crystal & symmetry & system & expt. & method & remark & result \\
\hline
YFe2Ge2 & I4/mmm & - & - & DFT (PBEsol) & - & average DOS within approximately ±0.4 eV of the Fermi level 0.936 states/eV per atom; spin polarisation in the vicinity of the Fermi level -41.84 %; maximum site-projected spin moment 0.684 μB \\
HfO$_{4}$W & No. 109 & - & - & DFT (r2SCAN) & - & average DOS within approximately ±0.4 eV of the Fermi level 0.356 states/eV per atom \\
CaRh$_{4}$Sn$_{4}$Sr$_{3}$ & No. 107 & - & - & DFT (r2SCAN) & - & average DOS within approximately ±0.4 eV of the Fermi level 0.690 states/eV per atom; max. Γ phonon freq. (computed cell) 193.2 cm⁻¹; enthalpy of mixing ΔH$_{mix}$ from the P4/nmm end members SrRhSn and CaRhSn 3.035 meV per atom \\
Mo$_{4}$Ta & No. 139 & - & - & HSE12s & - & average DOS within approximately ±0.4 eV of the Fermi level 0.361 states/eV per atom \\
Au$_{8}$Sc$_{2}$TiZr & No. 139 & - & - & DFT-LDA & - & average DOS within approximately ±0.4 eV of the Fermi level 0.475 states/eV per atom; maximum site-projected spin moment 0.000 μB; spin polarisation in the vicinity of the Fermi level 7.04 % \\
Cu$_{2}$HfRh$_{4}$Zr$_{5}$ & No. 107 & - & - & r2SCAN+rVV10 & - & average DOS within approximately ±0.4 eV of the Fermi level 0.781 states/eV per atom; enthalpy of mixing ΔH$_{mix}$ from the P4/mmm end members Hf$_{3}$Rh$_{2}$Cu and Zr$_{3}$Rh$_{2}$Cu 3.039 meV per atom \\
Al$_{6}$As$_{3}$GaN$_{4}$ & No. 160 & - & - & DFT (r2SCAN) & - & average DOS within approximately ±0.4 eV of the Fermi level 0.103 states/eV per atom \\
La3P2Se & C2/m & - & - & HSEsol+SOC & - & average DOS within approximately ±0.4 eV of the Fermi level 0.264 states/eV per atom \\
CuRh$_{2}$RuTa$_{8}$ & No. 139 & - & - & SOGGA11 & - & average DOS within approximately ±0.4 eV of the Fermi level 0.920 states/eV per atom \\
NbSi$_{4}$V$_{3}$Y$_{4}$ & No. 121 & - & - & DFT (r2SCAN) & doubtful: two programs disagree under PBEsol & average DOS within approximately ±0.4 eV of the Fermi level 0.562 states/eV per atom \\
CeCuAl$_{3}$ & Fmm2, orthorhombic & - & CeCuAl3 (I4mm): ordered moment 0.28 μB (for Ce, the largest in an amplitude-modulated structure, below 2.7 K, by neutron diffraction, on a single crystal) & HISS & - & average DOS within approximately ±0.4 eV of the Fermi level 0.224 states/eV per atom; spin polarisation in the vicinity of the Fermi level -1.45 %; maximum site-projected spin moment 0.997 μB \\
Hg2SnGeAs4 & I-42m & - & - & DFT (PBEsol) & - & average DOS within approximately ±0.4 eV of the Fermi level 0.198 states/eV per atom; shear modulus (VRH average) 21.56 GPa; polycrystalline Young's modulus (Hill) 57.52 GPa; elastic constant C$_{11}$ 76.06 GPa; elastic constant C$_{12}$ 47.34 GPa; elastic constant C$_{13}$ 48.44 GPa \\
Mg2Ag3Sn & C2/m & - & - & BEEF-vdW & doubtful: the cells may differ in a second way, such as a distortion that only some of them made, so their differences needn't come from the stated change & average DOS within approximately ±0.4 eV of the Fermi level 0.275 states/eV per atom \\
Al$_{5}$Mo & No. 167 & - & - & DFT-LDA & - & average DOS within approximately ±0.4 eV of the Fermi level 0.268 states/eV per atom \\
B$_{8}$CaNb$_{2}$Sr & No. 71 & - & - & DFT (r2SCAN) & - & average DOS within approximately ±0.4 eV of the Fermi level 0.271 states/eV per atom \\
ScTi$_{5}$ & No. 189 & - & - & OFR2 & - & average DOS within approximately ±0.4 eV of the Fermi level 1.128 states/eV per atom \\
FeNiPt$_{2}$ & No. 12 & - & - & MS0 & - & average DOS within approximately ±0.4 eV of the Fermi level 0.684 states/eV per atom; spin polarisation in the vicinity of the Fermi level -54.01 %; maximum site-projected spin moment 3.265 μB \\
PbTiS2Se2 & P3m1 & on the lattice of SnTiS2Se2 & - & DFT (r2SCAN) & - & average DOS within approximately ±0.4 eV of the Fermi level 0.249 states/eV per atom \\
cubic MgO$_{4}$Ti$_{2}$ & - & ε$_{biax}$ = +3% in the (110) plane & - & TM & - & average DOS within approximately ±0.4 eV of the Fermi level 0.631 states/eV per atom; E$_{strain}$ 14.21 meV per atom; average in-plane stress (tensile positive) 7.314 GPa \\
palladium ditelluride & No. 164 & - & - & WC & - & average DOS within approximately ±0.4 eV of the Fermi level 0.481 states/eV per atom \\
LaLuScCd3 & I4/mmm & - & - & HISS & - & average DOS within approximately ±0.4 eV of the Fermi level 0.652 states/eV per atom \\
B$_{4}$NiTi & No. 65 & - & - & DFT (PBEsol) & - & average DOS within approximately ±0.4 eV of the Fermi level 0.312 states/eV per atom; shear modulus (VRH average) 121.4 GPa; polycrystalline Young's modulus (Hill) 314.1 GPa; isotropic Poisson ratio (VRH) 0.293; longitudinal wave velocity of the polycrystalline aggregate 8.991 km/s; transverse elastic wave velocity in the polycrystal 4.861 km/s \\
Ta4AlGe & I422 & - & - & optB88-vdW & - & average DOS within approximately ±0.4 eV of the Fermi level 0.630 states/eV per atom \\
MoNbW$_{2}$ & No. 2 & - & - & DFT (r2SCAN) & - & average DOS within approximately ±0.4 eV of the Fermi level 0.425 states/eV per atom; max. Γ phonon freq. (computed cell) 270.4 cm⁻¹; enthalpy of mixing ΔH$_{mix}$ from the P21/m end members WMo and WNb -47.95 meV per atom \\